Simulation summary

crystal; space group; system; functional; remark; result; measured
α-potassium borohydride; #216; (001) facet, slab thickness = 10.0 Å; HSE06; -; calculated bandgap energy 6.89 eV; -
Ti₂NbWCo₈; #25; neutral titanium monovacancy (next to 12 Co, 2 Nb and 2 Ti), supercell size: 24 atoms; PBEsol; -; "D(E) averaged from about 0.4 eV below to about 0.4 eV above E_F 1.466 states/eV per atom; spin polarization near the Fermi level -4.18 %; maximum local spin moment 0.152 Bohr magnetons"; -
Co3PdGeSi3; R3; Al substituting for Co, 16.7% Al; r2SCAN; doubtful: the average over energy may be far from the value at the Fermi level itself, and can even change the other way; D(E) averaged from about 0.4 eV below to about 0.4 eV above E_F 0.376 states/eV per atom; -
PdZnAl; -; (110)-oriented film, ≈8 Å thick, Zn → Hg substitution at the outermost Zn sites; PBEsol; -; calculated bandgap energy 0.00 eV; -
hexagonal sodium phosphide; #194; (0001) facet, slab thickness = 4.4 Å; r2SCAN; -; ionization energy 2.58 eV; -
rock-salt AgCl; Fm-3m; (001) surface, 16.3 Å film; r2SCAN; -; "average nearest-neighbor distance ⟨d_NN⟩ 2.753 Å; separation of the film's two opposite outermost atomic planes 14.05 Å; minimum distance between any two atoms 2.722 Å"; -
V3WC4; Pm-3m; -; LDA; -; D(E) averaged from about 0.4 eV below to about 0.4 eV above E_F 0.546 states/eV per atom; -
sodium tetraselenophosphate (Na₃PSe₄); #114; -; PET-OMAD-S (machine-learned potential); -; B_0 23 GPa; -
ordered Cs₀.₂₅Rb₀.₇₅O; #5; -; PBEsol; -; "average distance from Cs to its 6 nearest neighbors 2.906 Å; average distance from Rb to its 6 nearest neighbors 2.843 Å"; -
BN; P-6m2; sheet, 2 layers; HSE06; -; calculated min. direct gap 5.956 eV; BN (hexagonal (layered), P63/mmc): smallest direct gap 6.42 eV (film, 300 K, photocurrent excitation spectroscopy)
indium arsenide (InAs); #205; (001) facet, slab thickness = 3.7 Å; r2SCAN; -; "average nearest-neighbor distance ⟨d_NN⟩ 2.594 Å; separation of the film's two opposite outermost atomic planes 2.459 Å; minimum distance between any two atoms 2.594 Å"; -
ordered W₀.₅Mo₀.₅S₂; #51; -; r2SCAN+D3(BJ); -; "a-axis lattice constant 12.36 Å; lattice parameter b 3.170 Å; cell parameter along the c axis 5.492 Å"; -
Pt2Si3; P63/mmc; (0001) surface, 12.1 Å film; LDA; doubtful: it includes the strain energy of another functional's geometry; γ_surf 1.36 J m-2; -
rhombohedral GeSe; R3m; sheet, 3 layers; rev-vdW-DF2; -; "average nearest-neighbor distance ⟨d_NN⟩ 2.584 Å; out-of-plane distance between the outermost atoms 9.222 Å; mean interlayer distance 3.913 Å"; -
epsilon-Ti2N; P42/mnm; neutral Ti vacancy, 24-atom cell, Ti-rich; r2SCAN; -; energy of formation 3.84 eV; -
ordered MgTe₀.₂₅Se₀.₇₅; #215; arsenic dopant on a selenium site, sublattice concentration 1/12; TPSS; doubtful: it includes the strain energy of another functional's geometry; substitution energy E_sub 2.87 eV; -
C; R-3m; sheet, 1 layer; r2SCAN+rVV10; -; WF 4.31 eV; C (bilayer graphene on H-terminated SiC, P63/mmc): work function 4.92 eV (few layers, 2 layers, frequency-modulated Kelvin probe force microscopy)
BiSb; P21/m; (010) surface, 8.9 Å film; PBE; -; "average nearest-neighbor distance ⟨d_NN⟩ 2.951 Å; separation of the film's two opposite outermost atomic planes 6.759 Å; minimum distance between any two atoms 2.892 Å"; -
W₂MoN₃; #189; -; PET-MAD-S 1.6 (machine-learned potential); without LO-TO splitting; highest phonon wavenumber at q = 0 (without LO–TO splitting) 571 cm^-1; -
zinc orthostannate (Zn₂SnO₄); #55; (010) facet, slab thickness = 4.9 Å; r2SCAN; -; calculated bandgap energy 2.24 eV; -
Zr₂Ti₂NbN₅; #12; (100) facet, slab thickness = 8.9 Å; PBEsol; -; γ_surf 2.81 J m-2; -
zinc indium telluride (ZnIn₂Te₄); #121; -; PBE+D3(BJ); -; V/N 33.8 Å³/atom; -
GaAlS₃; #12; (001) facet, slab thickness = 13.8 Å; PBE; -; "average nearest-neighbor distance ⟨d_NN⟩ 2.298 Å; separation of the film's two opposite outermost atomic planes 12.60 Å; minimum distance between any two atoms 2.263 Å"; -
Ga₃BP₄; #215; -; PBEsol; -; E_form -0.28 eV/atom; -